First-principles data

Crystal & Symmetry & Case & Functional & Remark & Result & measured \\
\hline
wurtzite BP & P63mc & - & SCAN & - & minimum optical phonon frequency ω$_{min}$ at the Γ point (imaginary modes negative) 237.0 cm⁻¹ & - \\
wurtzite silicon carbide & - & - & GGA-PBE & - & minimum optical phonon frequency ω$_{min}$ at the Γ point (imaginary modes negative) 257.2 cm⁻¹; average high-frequency dielectric constant 7.078 & electronic permittivity = 6.51 (in the basal plane, long-wavelength limit of Cauchy fit to measured indices) \\
GeSi3 & R3m & at 1.5 GPa & GGA-PBE & - & minimum optical phonon frequency ω$_{min}$ at the Γ point (imaginary modes negative) 91.63 cm⁻¹ & - \\
Ti$_2$SiGe & #187 & -0.8% equibiaxial strain in (0001) & optB88-vdW & - & minimum optical phonon frequency ω$_{min}$ at the Γ point (imaginary modes negative) 173.5 cm⁻¹ & - \\
luzonite-type In$_3$GaAs$_4$ & #215 & - & GGA-PBEsol & doubtful & minimum optical phonon frequency ω$_{min}$ at the Γ point (imaginary modes negative) 48.60 cm⁻¹ & - \\
InBN$_2$ & #115 & - & revTPSS & - & minimum optical phonon frequency ω$_{min}$ at the Γ point (imaginary modes negative) 231.0 cm⁻¹ & - \\
Ge3Si5 & Cm & - & GGA-PBEsol & - & minimum optical phonon frequency ω$_{min}$ at the Γ point (imaginary modes negative) 75.55 cm⁻¹ & - \\
MoRu & #123 & lattice parameters set to MoCu values & GGA-PBEsol & - & minimum optical phonon frequency ω$_{min}$ at the Γ point (imaginary modes negative) 168.9 cm⁻¹ & - \\